Computed values

compound & symmetry & system & measured & functional & average volume per atom [A^3/atom] \\
\hline
Al$_{2}$YLuO$_{6}$ & Imm2 & - & - & r²SCAN & 10.0 \\
ZnCdSSe & Pmm2 & +1.2% [010] uniaxial strain & - & PBEsol & 23.6 \\
ordered In$_{0.5}$Ga$_{0.5}$N & P3m1 & biaxially strained by +1% in the (10$\bar{1}$0) plane & - & PBEsol & 13.6 \\
BiGaFe$_{3}$Mn$_{3}$ & P$\bar{6}$m2 & -3% [0001] uniaxial strain & - & PET-OMat-S (machine-learned potential) & 13.4 \\
rock-salt ZrN & - & - & volume 11.99 Å³/atom (diffraction) & PBE & 12.1 \\
BiLi$_{3}$ & P6$_{3}$/mmc & +0.8% [11$\bar{2}$0] uniaxial strain & - & PET-OMat-S (machine-learned potential) & 21.4 \\
BiSe2 & Pa-3 & - & - & PBE+D3(BJ) & 28.5 \\
In$_{2}$TeN & Imma & - & - & MACE-MPA-0 (machine-learned potential) & 28.0 \\
ZnCoTe$_{2}$ & P3m1 & biaxially strained by -1.5% in the (11$\bar{2}$0) plane & - & MACE-MPA-0 (machine-learned potential) & 26.4 \\
ilmenite-type ZnGeO$_{3}$ & R$\bar{3}$ & -2% [1$\bar{1}$00] uniaxial strain & - & rigid-ion Morse (force field) & 9.6 \\
wurtzite-derived ZnSiN$_{2}$ & - & -2% [010] uniaxial strain & - & PBEsol & 10.2 \\
ZnHgCd$_{2}$S$_{4}$ & P3m1 & -1% [11$\bar{2}$0] uniaxial strain & - & SevenNet-l3i5 (machine-learned potential) & 24.8 \\
AlLaO$_{3}$ & Imma & at a pressure of 9 GPa & AlLaO3 (Pm-3m) at ambient pressure: volume 11.08 Å³/atom (diffraction) & PET-MAD-S 1.6 (machine-learned potential) & 10.3 \\
zircon-type ZrSiO$_{4}$ & - & -3% [110] uniaxial strain & unstrained ZrSiO4 (I41/amd): volume 10.90 Å³/atom (diffraction) & PBE & 11.1 \\
kesterite ZnAg$_{2}$GeS$_{4}$ & I$\bar{4}$ & - & - & PET-MAD-S 1.6 (machine-learned potential) & 21.5 \\
PtZnGe2 & P-3m1 & - & - & optB88-vdW & 18.8 \\
ordered TiSi$_{0.75}$Ge$_{0.25}$ & P2/m & -1.5% [100] uniaxial strain & - & PET-MAD-S 1.6 (machine-learned potential) & 14.8 \\
ordered Hf$_{0.25}$Zr$_{0.75}$O$_{2}$ & Amm2 & at a pressure of 10 GPa & - & PBE & 10.9 \\
MnP-type IrSi & - & - & volume 13.99 Å³/atom (diffraction) & LDA & 13.9 \\
Zr$_{3}$Si$_{3}$N$_{8}$ & R3 & biaxially strained by -1.2% in the (0001) plane & - & PBEsol & 11.4 \\
TiZrPb$_{2}$O$_{6}$ & I4/m & - & - & MACE-MPA-0 (machine-learned potential) & 13.6 \\
ReMoS$_{4}$ & P$\bar{6}$m2 & - & - & PBE+D3(BJ) & 17.0 \\
AlV & P-6m2 & - & - & rVV10 & 14.5 \\
TaBiO$_{4}$ & Cmmm & - & TaBiO4 (Pnna): volume 13.72 Å³/atom (diffraction) & AM05 & 14.3 \\
PbSnCs$_{2}$Cl$_{6}$ & P4/mmm & - & - & PET-MAD-S 1.6+D3(BJ) (machine-learned potential) & 35.0 \\
Ga2NP & P-4m2 & - & - & r2SCAN+rVV10 & 15.4 \\
ordered Cd$_{0.5}$Zn$_{0.5}$S & P3m1 & +3% [11$\bar{2}$0] uniaxial strain & - & PW91 & 23.5 \\
Sn$_{2}$Ni$_{2}$TiHf & Pmn2$_{1}$ & biaxially strained by +4.5% in the (100) plane & - & PET-MAD-S 1.6 (machine-learned potential) & 19.0 \\
ordered Sn$_{0.25}$Si$_{0.75}$ & P$\bar{4}$m2 & biaxially strained by +2% in the (110) plane & - & SevenNet-0 (machine-learned potential) & 23.7 \\
rock-salt RbCl & - & - & volume 35.60 Å³/atom (diffraction) & PBE & 37.5 \\
ordered Ge$_{1.5}$Si$_{1.5}$N$_{4}$ & C2 & - & - & PBE & 10.6 \\
rock-salt SnSe & - & biaxially strained by -2% in the (001) plane & unstrained SnSe (Fm-3m): volume 27.27 Å³/atom (diffraction) & r²SCAN & 26.1 \\